Calculated properties

DFT-HSE06 run on aluminum indium nitride Al3InN4 (P-43m) finished: theoretical widest gap in the density of states around E_F = 3.763 eV, theoretical highest occupied to lowest unoccupied eigenvalue gap = 3.763 eV
WC run on copper indium gallium oxide Cu4InGa3O8 (P2/m), Zn_Cu (site 1 of 2), 1 in 8 finished: theoretical widest gap in the density of states around E_F = 0.255 eV, theoretical highest occupied to lowest unoccupied eigenvalue gap = 0.000 eV
mBJ run on GaAlO3 (R32), Pb substituting for Ga, 1 in 8 finished: theoretical widest gap in the density of states around E_F = 2.138 eV, theoretical highest occupied to lowest unoccupied eigenvalue gap = 0.675 eV; vs observed: GaAlO3 (alloy, R-3c): band gap 6.45 eV (film, XPS energy-loss onset)
PBE0 run on BAlN2 (P-4m2), O_N, under -1% of biaxial strain in the (001) plane (on the ordered crystal's own axes), 6.25% O (remark: doubtful: the moment doesn't fit the electron count, so bands are partly filled on this k-mesh) finished: theoretical widest gap in the density of states around E_F = 2.588 eV, theoretical highest occupied to lowest unoccupied eigenvalue gap = 0.000 eV, net μ_spin per cell = 0.750 μB, maximum local spin moment = 0.207 μB
PBE0@PBE run on mercury zinc sulfide HgZnS2 (P3m1), Cd_Zn, 1 in 9 finished: theoretical widest gap in the density of states around E_F = 2.288 eV, theoretical highest occupied to lowest unoccupied eigenvalue gap = 2.288 eV
DFT-PBE run on Zn6S4TeSe (R3), Ag_Zn (next to 3 S and 1 Te), 1 in 12 finished: theoretical widest gap in the density of states around E_F = 1.280 eV, theoretical highest occupied to lowest unoccupied eigenvalue gap = 0.000 eV
WC run on Cs6Cl5Br (Cmmm) finished: theoretical widest gap in the density of states around E_F = 4.899 eV, theoretical highest occupied to lowest unoccupied eigenvalue gap = 4.899 eV
r2SCAN+D3(BJ) run on Zr2TiSnN4Cl4 (Fmm2), Sb_Zr, 1 in 6 finished: theoretical widest gap in the density of states around E_F = 0.945 eV, theoretical highest occupied to lowest unoccupied eigenvalue gap = 0.113 eV